First-principles data

D022 VPt₃ (-3% uniaxial strain along [110]) was studied in DFT (PBEsol), where its mean atomic volume equals 14.2 Å^3/atom. In experiments on unstrained VPt3 (I4/mmm), the volume is 14.58 Å³/atom (diffraction).